Simulation summary

Compound, Space group, Case, Method, Antiferromagnetic ordering temperature T_N by total-energy mapping [K], measured
SrVHO2, "P4/mmm, #123", transition: Néel, "r2SCAN fit to orders, Monte Carlo", 427, Néel temperature 378 K
manganese monoxide, "Cmc21, #36", transition: Néel, "r2SCAN+U fit to orders, Monte Carlo", 376, "MnO (rock-salt, Fm-3m): Néel temperature 116 K (neutron diffraction)"
CoICl, Cc, transition: Néel, "r2SCAN+U fit to orders, Monte Carlo", 64, -
NiMo2O7, C2, transition: Néel, "r2SCAN+U fit to orders, Monte Carlo", 8, -
BaCo2O4, "Ima2, #46", transition: Néel, "r2SCAN+U fit to orders, Monte Carlo", 560, -
RaBaFe4O8, "P312, #149", transition: Néel, "r2SCAN+U fit to orders, Monte Carlo", 856, -
Cs2BeMn2Te4, P42/nnm, transition: Néel, "r2SCAN+rVV10 fit to orders, Monte Carlo", 180, -
α-PbO2-type manganese difluoride, -, -, "r2SCAN+U fit to orders, Monte Carlo", 58, "MnF2 (rutile, P42/mnm): Néel temperature 67.5 K"
Ba2Ag2NiO2Se2, "I4/mmm, #139", transition: Néel, "r2SCAN fit to orders, Monte Carlo", 145, -
Rb4Fe3Cl12, "R-3m, #166", -, "r2SCAN+U+rVV10 fit to orders, Monte Carlo", 132, -
ferric titanate, "C2/c, #15", transition: Néel, "r2SCAN+U fit to orders, Monte Carlo", 395, -
calcium manganate, "R-3c, #167", transition: Néel, "r2SCAN+U fit to orders, Monte Carlo", 75, "CaMnO3 (distorted perovskite, orthorhombic, Pnma): Néel temperature 122.7 K (polycrystal, specific heat jump)"
Rb2MnCl4, I4/mmm, -, "r2SCAN+U+rVV10 fit to orders, Monte Carlo", 49, Néel temperature 56 K (tetragonal)
CsCo2F7, P4/mmm, -, "r2SCAN+U fit to orders, Monte Carlo", 390, -
KNiFeF6, P4mm, -, "r2SCAN+U fit to orders, Monte Carlo", 280, -
K3Mn2F7, "I4/mmm, #139", -, "r2SCAN+U fit to orders, Monte Carlo", 56, Néel temperature 58 K
FeCl3, R-3c, -, "r2SCAN+U+rVV10 fit to orders, Monte Carlo", 328, FeCl3 (R-3): Néel temperature 8.7 K (Mossbauer spectroscopy)
thallium iron trichloride, "Cmmm, #65", -, "r2SCAN+U+rVV10 fit to orders, Monte Carlo", 174, -
NiInCl3, "I4/mcm, #140", transition: Néel, "r2SCAN+U+rVV10 fit to orders, Monte Carlo", 365, -
lithium manganese(III) oxide, "Pmmn, #59", -, "r2SCAN+U fit to orders, Monte Carlo", 140, "Néel temperature 261.5 K (by neutron diffraction, on a powder)"
CoIBr, "I212121, #24", transition: Néel, "r2SCAN+U+rVV10 fit to orders, Monte Carlo", 72, -
cobalt monosulfide, "F-43m, #216", transition: Néel, "r2SCAN fit to orders, Monte Carlo", 285, CoS (P63/mmc): Néel temperature 358 K
rhombohedral iron trifluoride, -, -, "r2SCAN+U fit to orders, Monte Carlo", 378, "Néel temperature 362 K (VF3 type, canted antiferromagnet, onset of weak ferromagnetism, magnetic measurement)"
Fe3CrO6, "R32, #155", transition: Néel, "r2SCAN+U fit to orders, Monte Carlo", 526, -
Cr2OCl2, "C2/c, #15", -, "r2SCAN+U fit to orders, Monte Carlo", 163, -
Tl2MnCl6, "I-4, #82", transition: Néel, "r2SCAN+U fit to orders, Monte Carlo", 26, -
orthorhombic bismuth chromite, -, transition: Néel, "r2SCAN+U fit to orders, Monte Carlo", 86, BiCrO3 (C2/c): Néel temperature 114 K (with weak ferromagnetism)
perovskite rubidium manganese trifluoride, "Pm-3m, #221", transition: Néel, "r2SCAN+U fit to orders, Monte Carlo", 75, "Néel temperature 82 K (single crystal, ultrasonic attenuation)"
BaCoMnOS2, "P21/m, #11", transition: Néel, "r2SCAN fit to orders, Monte Carlo", 236, -
VReCl6, "P312, #149", -, "r2SCAN+U fit to orders, Monte Carlo", 101, -
RuVO2F6, P21, transition: Néel, "r2SCAN+U fit to orders, Monte Carlo", 116, -
Sr2FeSbO6, P21/c, transition: Néel, "r2SCAN+U fit to orders, Monte Carlo", 353, Sr2FeSbO6 (perovskite): Néel temperature 36 K